First-principles data

formula  space group  system  theory  remark  result  experiment
intermetallic In2Cu3  R-3m  -  HSE12s  -  atomic volume 17.7 Å^3/atom  -
YNiAl4Ga2  R-3m  -  r2SCAN+rVV10  -  electronic density of states near the Fermi level (within about 0.2 eV) 0.401 states/eV per atom  -
nickel gallium lead oxide (NiGaPb2O6)  R3  -  DFT-r2SCAN  -  atomic volume 12.0 Å^3/atom  -
intermetallic Co7Ni5  Pmm2  under uniaxial strain of +2% in the [001] direction  HISS  -  electronic density of states near the Fermi level (within about 0.4 eV) 0.253 states/eV per atom; spin polarisation near the Fermi level -14.70 %; maximum local spin moment 2.312 μ_B  -
ordered Sc4As0.5P0.5Bi3  Immm  +1% biaxial strain parallel to (100), zero out-of-plane strain  DFT (LDA)  -  calculated E_gap 0.00 eV  -
Y3RuGa3Ge2  P-62m  -  DFT-r2SCAN  -  lattice parameter a 6.974 angstrom; unit-cell edge length c 4.211 angstrom; density 6.761 g/cm^3; mean nearest-neighbour distance 2.747 angstrom  -
yttrium iron boride (YFeB)  P4/nmm  -  DFT-PBEsol  -  K_0 70 GPa  -
Xe  P63/mmc  -3.6% isotropic strain within the (0001) plane  HISS  -  calculated E_g (direct) 7.821 eV  unstrained Xe (Fm-3m): optical gap = 8.37 eV (n=1 exciton in vacuum-ultraviolet absorption)
intermetallic Mn7Ru  Im-3m  -  PBEsol+SOC  -  net magnetic moment μ 1.08 μ_B/atom  -
intermetallic TiCoNiAl  F-43m  -  DFT-HSE06  doubtful  net magnetic moment μ 0.50 μ_B/atom  -
Al5N2P2As  I-4m2  same cell size and shape as Al5N2P2Sb  DFT-r2SCAN  -  mean nearest-neighbour distance 2.169 angstrom; avg. NN distance at the As site (4 neighbors) 2.404 angstrom  -
intermetallic Nb8Fe  I4/mmm  -  DFT-r2SCAN  -  density 8.631 g/cm^3; mean nearest-neighbour distance 2.756 angstrom; lattice parameter a 9.712 angstrom; unit-cell edge length c 3.260 angstrom; avg. NN distance at the Fe site (8 neighbors) 2.730 angstrom  -
indium zinc vanadium fluoride (InZnVF6)  P312  moments aligned ferromagnetically  DFT-r2SCAN  -  lattice parameter a 5.356 angstrom; unit-cell edge length c 5.803 angstrom; density 3.975 g/cm^3; mean nearest-neighbour distance 2.049 angstrom  -
intermetallic Cu5NiSn2  R3m  -  PET-OMat-S (machine-learned potential)  -  formation enthalpy 0.00 eV atom⁻¹  -
Ga2In2BAs5  C2  -  PBEsol+D3  doubtful: it includes the strain energy of another functional's geometry  energy per atom referenced to the I-4m2 atomic arrangement -0.160 meV atom⁻¹  -
Pt6CuSb  P4/mmm  P4/mmm order with 67% unlike pairs  DFT-HSE06  -  calculated E_gap 0.00 eV  -
lead scandium gold selenide (PbScAuSe3)  P21/m  -  PET-OMAD-S (machine-learned potential)  doubtful: it relaxed to a cell whose proportions differ from the given one's by over 8%  K_0 42 GPa  -
InCuFe2S4  I-42m  -  vdW-DF2  -  electronic density of states near the Fermi level (within about 0.2 eV) 0.822 states/eV per atom; maximum local spin moment 2.595 μ_B  -
ordered Ba3As1.5P0.5  Cm  -  DFT-PBEsol  -  density 4.948 g/cm^3; mean nearest-neighbour distance 3.282 angstrom; lattice parameter a 16.74 angstrom; b 5.517 angstrom; unit-cell edge length c 9.553 angstrom; cell angle beta (conventional cell) 124.8 degrees  -
KCN5O2  Cc  -1.5% biaxial strain parallel to (001), zero out-of-plane strain  PBEsol+D3  -  calculated E_g (direct) 2.816 eV  -
nickel vanadium germanide (NiVGe)  I4/mmm  -  SCAN  doubtful: it includes the strain energy of another functional's geometry  formation enthalpy -0.25 eV atom⁻¹  -
intermetallic Mn4CoIr3  I4/mmm  -  DFT-PBEsol  -  net magnetic moment μ 1.97 μ_B/atom  -
intermetallic NbAu2  P6/mmm  -  PBEsol+DMFT  -  largest long-lived d-shell local moment in the paramagnetic state 0.090 μ_B; largest instantaneous d-shell moment m_inst 1.771 μ_B; m*/m_band 1.118  -
Hg3Pb3S2Te4  P4mm  -  WC  doubtful: it includes the strain energy of another functional's geometry  formation enthalpy -0.18 eV atom⁻¹  -
silver gallium sulfide (AgGaS2)  R-3m  shear strain of +1.5% between the [11-20] and [1-100] directions  PBEsol+D3  doubtful  average electron effective mass 0.31 mₑ  -
intermetallic PdAgSn  P4/nmm  -  MACE-MPA-0 (machine-learned potential)  -  lowest zone-center optical phonon frequency (negative if imaginary) 46.94 cm^-1  -
Hf2NbMn3  R-3m  -  optPBE-vdW  -  electronic density of states near the Fermi level (within about 0.2 eV) 0.909 states/eV per atom; spin polarisation near the Fermi level 24.73 %; maximum local spin moment 1.142 μ_B  -
TiVPtTe6  Cm  -  rev-vdW-DF2  -  calculated E_gap 0.00 eV  -
copper sulfide (Cu4S3)  I41/amd  -  DFT-PBEsol  -  atomic volume 18.6 Å^3/atom  -
TiHf2Se3Te3  Cm  -  PET-MAD-S 1.6 (machine-learned potential)  doubtful: it includes the strain energy of another functional's geometry  formation enthalpy -1.20 eV atom⁻¹  -
titanium carbide (TiC)  P-6m2  -  HSE03  -  calculated E_gap 0.00 eV  -
ordered TiSTe0.5Se0.5  Pmc21  same cell size and shape as Sn2S2TeSe  r2SCAN+D3(BJ)  -  mean nearest-neighbour distance 2.492 angstrom; avg. NN distance at the Ti site (6 neighbors) 2.615 angstrom  -